compound & space group & system & functional & remark & result & expt. \\
\hline
SnSiO4 & Pc & - & r²SCAN & - & mean electron mass 0.57 electron masses & - \\
In3PAs2 & P3m1 & - & HSE06 & - & calculated band gap 0.20 eV & In3PAs2 (alloy, F-43m): band gap = 0.7 eV (0 K, transmission edge and photoluminescence) \\
B2 ZrRu & - & -1.2% biaxial strain in the (001) plane & PBEsol & - & density 9.606 g/cm³; mean distance to the nearest neighbour 2.785 Å; shortest distance from Ru to its first shell of neighbours 2.785 Å; longest distance from Ru to its first shell of neighbours 2.785 Å; strain normal to the (001) plane 0.888 % & - \\
Ba$_2$YTaF$_{12}$ & C222 & - & BLYP & doubtful & mean electron mass 7.18 electron masses & - \\
ordered Ge$_{0.2}$Si$_{0.8}$C & R3m & at 1.5 GPa & rev-vdW-DF2 & - & lattice constant a 2.933 Å; lattice constant c 46.58 Å; density 3.518 g/cm³; mean distance to the nearest neighbour 1.781 Å; shortest distance from Si to its first shell of neighbours 1.812 Å; longest distance from Si to its first shell of neighbours 2.389 Å & - \\
BaIn$_4$Si$_3$ & P4/mmm & +0.8% uniaxial strain along [100] & PBE & - & density of states within about 0.2 eV of the Fermi level 0.472 states/eV per atom; energy relative to the unstrained cell 0.093 meV/atom; uniaxial stress, positive in tension 0.130 GPa & - \\
NiO & P42/mmc & +2% uniaxial strain along [100] & HSE06 & - & calculated smallest direct gap 2.273 eV & unstrained NiO (R-3m): band gap = 4.0 eV (powder, O K-edge x-ray emission and absorption) \\
ordered Si$_{0.1}$Ge$_{0.9}$ & Imm2 & - & PBE & - & volume 23.4 Å³ per atom & - \\